DFT results

Hf₂TiS₆ [P3̄m1], +2% biaxial strain in the (0001) plane; rVV10; volume per atom 22.4 Å³/atom
BiSbSeTe₂ [P2/m], +0.75% uniaxial strain along [010]; PET-OMAD-S+D3(BJ) (machine-learned potential); volume per atom 29.0 Å³/atom
CaPtBi₂ [P6̄m2]; HSE06 (remark: doubtful: the cell and its end members may not have kept one structure); excess enthalpy over a mechanical mixture of P63/mmc CaBi and P63/mmc PtBi 177.6 meV/atom
Ag2ZnGeTe4 [I-42m]; HSE12s (remark: doubtful); calculated E_gap 0.46 eV
LaYGa2Al2 [P-3m1]; HSEsol; calculated E_gap 0.00 eV
AgScGa [P6₃/mmc]; HSE06; volume per atom 18.7 Å³/atom
Bi₂Si₂O₇ [C2/m]; optB88-vdW; calculated E_gap 2.18 eV
layered perovskite Rb₂MgF₄; TASK; calculated lowest direct band-gap energy E_dir 10.40 eV
SrAlInSnO₆ [R3]; HSE06; ΔEf -2.24 eV per atom
Ba₂H₃Br [P3̄m1]; PBEsol; εs 10.8
Ta3AuZn2 [P4/mmm], on the lattice of Ta3CuZn2; rVV10; density of states within about 0.2 eV of the Fermi energy 0.482 states/eV per atom
Na3HF2 [Immm], -1.6% uniaxial strain along [001]; r²SCAN; first-shell H bond distance (max.) 2.338 Å; average transverse strain 0.353 %
PbTe₃ [P4/mmm]; LDA; incompressibility 53 GPa
SiO₂ [C2], -0.8% biaxial strain in the (010) plane; non-SCC DFTB (tight binding); strain energy per atom 0.551 meV/atom; half-trace of the in-plane stress tensor (compression negative) -0.774 GPa
L12 Fe₃Ge, -2% uniaxial strain along [111]; BEEF-vdW; volume per atom 12.0 Å³/atom; vs experimental value: unstrained Fe3Ge (P63/mmc): volume = 12.21 Å³/atom (diffraction)
PtAgC₄N₄ [Cmcm]; HSE06+D3(BJ); calculated E_gap 0.00 eV
GaSCl [R3m], on the lattice of AlSCl; HSE06+BSE; Eb^exc of the direct-exciton ground state 0.371 eV; photon energy of the first optically allowed exciton resonance 3.661 eV; refractive index at 589 nm including excitonic effects 2.260
Cs2SrCl4 [I4/mmm]; PBE0; calculated lowest direct band-gap energy E_dir 6.931 eV
Sr₂Li₂SSeF₂ [P4mm]; PBEsol0+SOC; calculated lowest direct band-gap energy E_dir 4.793 eV
GeBiSe₃ [P3̄1m]; rVV10; Hill-averaged shear modulus GH 13.70 GPa; E_VRH 35.56 GPa; elastic stiffness coefficient c11 69.16 GPa; elastic stiffness coefficient c12 25.88 GPa; elastic stiffness coefficient c13 15.06 GPa; elastic stiffness coefficient c33 33.93 GPa
HfZrNiS4 [Cm], -1% biaxial strain in the (001) plane; r²SCAN (remark: without LO-TO splitting); top zone-centre optical mode 382 1/cm
W2IrRh [P4/mmm]; r²SCAN; ab-plane electron-phonon resistivity at 300 K 7.560 uOhm cm; c-axis electron-phonon resistivity at 300 K 9.653 uOhm cm; electron-phonon coupling constant λ 0.352; electronic mean free path ℓ at 300 K 12.65 nm
Ga₆P₅Sb [P3m1]; r²SCAN; ΔEf -0.41 eV per atom
SrGeN₂O₈ [C2/m]; CAM-B3LYP; calculated lowest direct band-gap energy E_dir 8.472 eV
TiTa2W [P4/mmm]; revTPSS; calculated E_gap 0.00 eV
W₃Ge₄ [I4/mmm]; HSE06; ΔEf 0.07 eV per atom
InGa₂Sb₃ [I4̄m2]; PET-OMAD-S (machine-learned potential) (remark: without LO-TO splitting); top zone-centre optical mode 206 1/cm
W2TiCr3 [Amm2]; r²SCAN; volume per atom 13.6 Å³/atom
Sn₅HgSe₆ [C2/m]; r²SCAN; density of states within about 0.4 eV of the Fermi energy 0.257 states/eV per atom
Na₂HgS₂ [I4/mmm], on the lattice of Na2HgSe2; N12; εs 9.9
YAuSSe [Cmm2]; evGW0@PBEsol; calculated E_gap 0.97 eV
Cs₂YbCl₄ [I4/mmm], +0.75% biaxial strain in the (001) plane; r²SCAN; strain energy per atom 0.604 meV/atom; half-trace of the in-plane stress tensor (compression negative) 0.354 GPa